formula & space group & case & theory & remark & result & experiment \\
\hline
V3CdN & Pm-3m & on the lattice of Ni3CdN & DFT (PBE) & - & avg. NN distance r_NN 2.090 angstrom; average of the 2 shortest interatomic distances from the V site 1.930 angstrom & - \\
B1 hafnium nitride & - & - & SevenNet-l3i5 (machine-learned potential) & - & mean atomic volume 11.7 Å^3/atom & volume = 11.53 Å³/atom (diffraction) \\
cubic perovskite barium titanate & - & +1% uniaxial strain along [110] & DFT (PBEsol) & without LO-TO splitting & highest phonon wavenumber at q = 0 (without LO–TO splitting) 466 cm⁻¹ & unstrained BaTiO3 (P4mm): highest zone-centre phonon = 515 cm⁻¹ (single crystal, Raman) \\
V2CSi & R-3m & - & r2SCAN meta-GGA & - & mean atomic volume 11.4 Å^3/atom & - \\